Simulation summary

K2Hg(CN)4 (Fd-3m) | DFT-LDA | average volume per atom: 21.8 Å3/atom; vs experiment: volume 23.61 Å³/atom (diffraction)
half-Heusler NiTiSb | r2SCAN0 | average volume per atom: 17.4 Å3/atom; vs experiment: volume 16.87 Å³/atom (diffraction)
NaBO2 (#167) | PET-OMat (a learned potential that was trained on PBE), at its own relaxed structure and not DFT's | average volume per atom: 11.4 Å3/atom; vs experiment: volume 11.08 Å³/atom (diffraction)
C14 Os2La | vdW-DF-cx | average volume per atom: 18.8 Å3/atom; vs experiment: Os2La (Fd-3m): volume 19.29 Å³/atom (diffraction)